Formula; Space group; experimental value; Functional; Volume [Å³ per atom]
trigonal Mg₁₀N; P3̄m1, No. 164; -; DFT (r2SCAN); 20.6
TlBi2; P-3m1; -; optB86b-vdW; 34.4
tetragonal Co₂VO₄; P4₁, No. 76; -; r2SCAN+U; 10.6
monoclinic HfSnO₄; C2/c, No. 15; -; DFT (r2SCAN); 11.3
orthorhombic Sr₁₁GaBi₆Sb₃; Iba2, No. 45; -; r2SCAN+rVV10; 34.9
monoclinic Ba₂YAlO₅; P2₁/c, No. 14; -; DFT (r2SCAN); 16.1
trigonal LiGaSi₂SeS; P3̄m1, No. 164; -; r2SCAN+rVV10; 20.7
Na3C6S; P21/m; -; DFT-PBEsol; 12.6
orthorhombic Ba₁₆NiZn₂Si₂₉; Pmm2, No. 25; -; DFT-PBEsol; 24.3
monoclinic TlV₃O₈; P2₁/m, No. 11; volume = 13.55 Å³/atom (diffraction); DFT (r2SCAN); 13.7
tetragonal Nb₂TcSe; P4/nmm, No. 129; -; DFT (r2SCAN); 18.1
monoclinic TlNbSe₃; P2₁/c, No. 14; -; r2SCAN+rVV10; 25.6